Simulation summary

DFT (LDA) gives GaMg₂Sn (space group I4/mmm) (in the unit cell of Mg₂AlSn) a theoretical band gap of 0.00 eV.
r2SCAN+SOC gives Al₄ScZr (space group F4̄3m) a theoretical band gap of 0.00 eV.
HISS+SOC gives tetragonal BaO₃Ti (-0.8% (110) biaxial strain) a theoretical band gap of 4.03 eV. As measured, unstrained BaO3Ti (tetragonal, P4mm) has a band gap of 3.2 eV (approximate).
r2SCAN+D3(BJ) predicts that AlAs₄BIn₂ (space group Amm2) (at 3 gigapascals) has a theoretical band gap of 0.00 eV.
SCAN predicts that ordered Ta₂Ge₀.₅Si₀.₅N (space group P6̄m2) has a theoretical band gap of 0.00 eV.
DFT-HSE06 predicts that CdNi₄Sb (space group C2/m) (remark: doubtful) has a theoretical band gap of 0.00 eV.
B3PW91 gives ordered In₀.₅Al₀.₅P₀.₅Sb₀.₅ (space group Pmm2) a theoretical band gap of 1.25 eV.
HISS gives CoZn (space group Pm-3m) a theoretical band gap of 0.00 eV.
DFT-PBEsol gives ordered Cd₀.₆Hg₀.₄S₀.₂Se₀.₈ (space group R3m) a theoretical band gap of 0.00 eV.
PBE0 gives O₂Si (space group C2) (+1.5% strain applied along the [100] axis) a theoretical band gap of 8.29 eV. As measured, unstrained O2Si (quartz, P3121) has a band gap of 9.0 eV (approximate).
HISS predicts that ordered Ga₀.₄Al₀.₆Bi (space group I4̄m2) (in the unit cell of Ga₂Al₃Sb₅) has a theoretical band gap of 0.66 eV.
HSEsol predicts that CuGe₂P₃ (space group Cm) (remark: doubtful) has a theoretical band gap of 0.49 eV. As measured, CuGe2P3 (phase not stated) has a band gap of 0.9 eV (298 K).
HISS predicts that SnO (space group P63mc) has a theoretical band gap of 1.41 eV. As measured, SnO (P4/nmm) has a band gap of 0.7 eV (indirect, approximate).
DFT-r2SCAN predicts that Ba₂O₆TaTi (space group P4/mmm) (in the unit cell of Ba₂AlTaO₆) has a theoretical band gap of 0.00 eV.
DFT-HSE06 gives MgCu2SiS4 (space group I-42m) a theoretical band gap of 3.00 eV. Experimentally, MgCu2SiS4 (Pmn21) has a band gap of 3.2 eV (powder, UV/Vis/NIR diffuse reflectance).
DFT-HSE06 predicts that ordered Sn₀.₂₅Si₀.₇₅ (space group P3m1) has a theoretical band gap of 0.49 eV.
TASK gives BeHgMgS₃ (space group Imm2) (-1.5% (001) biaxial strain) a theoretical band gap of 2.71 eV.
r2SCAN+SOC gives ZrTiCu (space group P4/mmm) a theoretical band gap of 0.00 eV.
DD-r2SCANH gives hexagonal La2O3 (space group P-3m1) (+2.4% biaxial strain in the (10-10) plane) a theoretical band gap of 5.96 eV. When unstrained La2O3 (P-3m1) is measured, the band gap is 5.4 eV (single crystal, optical absorption edge).
BLYP predicts that MoPt₄ (space group I4/m) (-0.5% (001) biaxial strain) has a theoretical band gap of 0.00 eV.
r2SCAN+D4 gives AuO₈RbS₂ (space group P1̄) a theoretical band gap of 2.22 eV.
PBEsol0 gives ordered Mg₀.₅Zn₀.₅Se (space group P4̄m2) a theoretical band gap of 3.41 eV.
B1WC gives Mg3HgSe2Te2 (space group R3m) a theoretical band gap of 1.29 eV.
DFT-HSE06 predicts that CsNaSe (space group P6̄m2) has a theoretical band gap of 2.56 eV.
DFT-HSE06 gives AuTa (space group P4/nmm) (+2.4% strain applied along the [100] axis) a theoretical band gap of 0.00 eV.
DFT (LDA) predicts that CoNbSi₂Ti (space group I4̄m2) (at 7.5 gigapascals) has a theoretical band gap of 0.00 eV.
DFT-HSE06 gives AlNZr₂ (space group R3̄m) (in the unit cell of Zr₂InN) a theoretical band gap of 0.00 eV.
DFT (LDA) gives NiPd3In4 (space group Im-3m) a theoretical band gap of 0.00 eV.
DFT-HSE06 predicts that BaCN2 (space group C2/m) has a theoretical band gap of 4.09 eV.
PBEsol+SOC gives ordered CaS₀.₅Se₀.₅ (space group R3̄m) (-1.5% strain applied along the [0001] axis) a theoretical band gap of 1.95 eV.
evGW@r2SCAN gives RbSe (space group Immm) (in the unit cell of KSe) a theoretical band gap of 3.91 eV.
DFT-HSE06 gives Be₃SeTe₃Zn (space group Pm) a theoretical band gap of 2.29 eV.